Calculated properties

Pd₃S₄ (space group Fd3̄m, No. 227) | G₀W₀@r2SCAN | inelastic mean free path of electrons at 5 eV by G0W0 2.12 nm | lifetime of holes at 2 eV by G0W0 5.0 fs | inelastic mean free path of holes at 2 eV by G0W0 1.5 nm
Sr2CaWO6 (space group P21/c) | HSE06, on the structure from r2SCAN, of the electrons alone, at long wavelengths | birefringence in HSE06 0.016 | refractive index in HSE06 1.945
2H-WSe₂ | r2SCAN+D4 | lattice thermal conductivity along a at 300 K by the Boltzmann equation in r2SCAN 57.11 W/(m K) | lattice thermal conductivity along b at 300 K by the Boltzmann equation in r2SCAN 57.11 W/(m K) | lattice thermal conductivity along c at 300 K by the Boltzmann equation in r2SCAN 2.24 W/(m K) | share of the heat-carrying phonons' scattering that is by four-phonon collisions at 300 K by the Boltzmann equation in r2SCAN 2.3 % | free path beyond which half of the heat is carried at 300 K by the Boltzmann equation in r2SCAN 150.2 nm | mean lattice thermal conductivity with one isotope of each element at 300 K by the Boltzmann equation in r2SCAN 41.69 W/(m K); vs experiment: thermal conductivity 40 W/(m K) (in the basal plane, 295 K, time-domain thermoreflectance), thermal conductivity 2.45 W/(m K) (along c, 295 K, time-domain thermoreflectance)
MgCr2Nb2S8 (space group Imm2) | r2SCAN | depth of absorption at 30.4 nm by TDDFT 29.1 nm | depth of absorption at 58.4 nm by TDDFT 12.0 nm | reflectance at 30.4 nm by TDDFT 0.41 % | reflectance at 58.4 nm by TDDFT 17.4 %
CrB-type VB | phonons alone in PBEsol, at 300 K | mean free path of electrons at 300 K 15.4 nm
delafossite CuFeO₂, gap: HSE06, wavelength: 589, thickness: 50 | r2SCAN+U | computed Kane energy of the transition across the least direct gap 0.30 eV
Sr₃Ga₂P₄ (space group C2/c, No. 15), (0 1 0) surface | r2SCAN+U | surface energy 0.59 J/m²
Os₂TaAl (space group Fm3̄m, No. 225), (3 3 1) surface | r2SCAN | work function 4.67 eV
Rb2TiO3 (space group Cmce) | HSE06 | volume 20.3 Å³ per atom
WZ InP | Boltzmann equation in r2SCAN+rVV10 | share of the lattice thermal conductivity that is tunnelling between modes at 300 K by the Boltzmann equation in r2SCAN 0.08 % | ratio of the best direction's lattice thermal conductivity to the worst's at 300 K by the Boltzmann equation in r2SCAN 1.02 | lattice thermal conductivity in its worst direction at 300 K by the Boltzmann equation in r2SCAN 58.33 W/(m K) | mean width of the phonons, as a share of their frequency, at 300 K by the Boltzmann equation in r2SCAN 0.26 % | mean lattice thermal conductivity at 300 K by the Boltzmann equation in r2SCAN 58.81 W/(m K) | mean lattice thermal conductivity in r2SCAN with dispersion forces at 300 K in grains of 20 nm 5.15 W/(m K); vs experiment: InP (F-43m): thermal conductivity 0.68 W/(cm K) (300 K, n-type)
alpha-Sr2VO4 (space group I4/mmm) | Meep, on r2SCAN | wire-grid extinction ratio at 248 nm 13.3 dB | wire-grid transmittance at 248 nm 58 %
Sc2BiO (space group P4/nmm) | r2SCAN, for the best-conducting or the mean polarisation (remark: above a zero of ε1 at 1.20 eV that is too damped to count) | energy of the lowest plasmon for the best-conducting or the mean polarisation 13.74 eV
CuMnO2 (space group C2/m) | r2SCAN | formation energy -1.52 eV per atom
rock-salt ZrSe | r2SCAN | shear modulus 37 GPa | Young's modulus 100 GPa
PtVO₄ (space group I4₁md, No. 109) | Boltzmann equation in r2SCAN (remark: without scattering by spins) | ratio of the best direction's lattice thermal conductivity to the worst's at 300 K by the Boltzmann equation in r2SCAN 1.58 | lattice thermal conductivity in its worst direction at 300 K by the Boltzmann equation in r2SCAN 19.20 W/(m K) | mean lattice thermal conductivity in r2SCAN at 300 K 22.91 W/(m K)
Ga₂GeTe (space group I4̄2d, No. 122) | r2SCAN | lattice thermal conductivity along a at 300 K by the Boltzmann equation in r2SCAN 10.12 W/(m K) | lattice thermal conductivity along b at 300 K by the Boltzmann equation in r2SCAN 10.12 W/(m K) | lattice thermal conductivity along c at 300 K by the Boltzmann equation in r2SCAN 9.18 W/(m K) | free path beyond which half of the heat is carried at 300 K by the Boltzmann equation in r2SCAN 90.8 nm | mean lattice thermal conductivity with one isotope of each element at 300 K by the Boltzmann equation in r2SCAN 10.09 W/(m K) | share of the heat-carrying phonons' scattering that is by four-phonon collisions at 300 K by the Boltzmann equation in r2SCAN 10.0 %